With optB86b-vdW, we obtain for Mn3Re3Cd2Ge4 in Cmmm a net magnetic moment of 0.7 μB per atom.
Calculations on monoclinic NaLiMnI2Br2 in C2, No. 5 with PBEsol yield a net magnetic moment of 0.7 μB per atom.
With r2SCAN, we obtain for the (001) inverse trirutile Cr2TeO6 surface (18.3 Å slab) a net magnetic moment of 0.6 μB per atom.
Calculations on a free-standing 2D crystal of monoclinic MoVSe2Te2 in Pm, No. 6 (2-layer-thick film) with rVV10 yield a net magnetic moment of 0.1 μB per atom.
Calculations on the (110) cubic intermetallic IrCoCuAl surface in F-43m, No. 216 (4.1 Å slab) with r2SCAN yield a net magnetic moment of 0.5 μB per atom.
Calculations on a (110) film of Co5Pt4 (about 11 Å thick ({100} on the underlying cubic axes), with Cu for the outermost Co) with PBEsol yield a net magnetic moment of 1.0 μB per atom.
Calculations on tetragonal intermetallic Mn2Ga5 in P4/mbm, No. 127 with r2SCAN yield a net magnetic moment of 0.7 μB per atom. Experimentally, it has a saturation moment per atom of 0.3871 μB (magnetisation measurement).
With vdW-DF-C09, we obtain for the (110) surface of Ti2CrCo in Fm-3m (4.2 Å film) a net magnetic moment of 0.6 μB per atom.
Calculations on Cr3Fe2Al6 in Immm with PBEsol yield a net magnetic moment of 0.9 μB per atom.
Calculations on hexagonal intermetallic CrIr3 in P63/mmc, No. 194 with LDA yield a net magnetic moment of 0.1 μB per atom.
Calculations on a (100)-oriented surface of tetragonal Co3Si (cobalt silicide) in I4/mmm, No. 139 (7.1 Å slab) with optB86b-vdW yield a net magnetic moment of 0.8 μB per atom.
Calculations on the (001) monoclinic RbSmC2O6 surface in C2/c, No. 15 (6.7 Å slab) with HISS yield a net magnetic moment of 0.5 μB per atom.
With HSE06+D3(BJ), we obtain for a free-standing 2D crystal of trigonal ruthenium(III) iodide in P-31m, No. 162 (2-layer-thick film) a net magnetic moment of 0.2 μB per atom.
Calculations on a slab model of the (10-10) surface of intermetallic Mn3Ga (t ≈ 9 Å, outermost Ga atoms replaced with Zn) with HSE06 (remark: doubtful: the cells may be in different spin or electronic states, so their differences needn't come from the stated change) yield a net magnetic moment of 2.2 μB per atom.
Calculations on a slab model of the (100) surface of intermetallic Pd7Ni5 (t ≈ 11 Å, outermost Ni atoms replaced with Co) with r2SCAN yield a net magnetic moment of 0.7 μB per atom.
With r2SCAN, we obtain for the (110) cubic intermetallic MnAu2Ga surface in Fm-3m, No. 225 (8.9 Å slab) a net magnetic moment of 1.1 μB per atom.
Calculations on a (11-20)-oriented surface of rhombohedral CuFeSb (copper iron antimonide) in R3m, No. 160 (6.1 Å slab) with PBEsol (remark: doubtful: the cells may differ in a second way, such as a distortion that only some of them made, so their differences needn't come from the stated change) yield a net magnetic moment of 0.8 μB per atom.
Calculations on L12 CrPt3 in Pm-3m, No. 221 with r2SCAN-L yield a net magnetic moment of 0.7 μB per atom. As measured, CrPt3 (Pm-3m) has a saturation moment per atom of 0.63 μB (spontaneous magnetization).
With PBEsol, we obtain for rhombohedral AgCo4MnTe7Se in R3m, No. 160 a net magnetic moment of 0.3 μB per atom.
Calculations on the (001) rock-salt gadolinium bismuthide surface (15.7 Å slab) with r2SCAN yield a net magnetic moment of 3.5 μB per atom.
With HSE03, we obtain for a (110)-oriented surface of tetragonal Mn2GaGe (manganese gallium germanide) in I4mm, No. 107 (5.7 Å slab) a net magnetic moment of 2.0 μB per atom.
With HISS, we obtain for the (110) tetragonal intermetallic CoPtCu2 surface in P4mm, No. 99 (5.6 Å slab) a net magnetic moment of 0.6 μB per atom.
Calculations on a (100) film of TiWCu (about 8 Å thick (on the ordered crystal's own axes), with Ag for the outermost Cu) with HSE06 yield a net magnetic moment of 0.1 μB per atom.
With HSE06, we obtain for monoclinic Li3SbNi2O6 in C2/m, No. 12 a net magnetic moment of 0.3 μB per atom.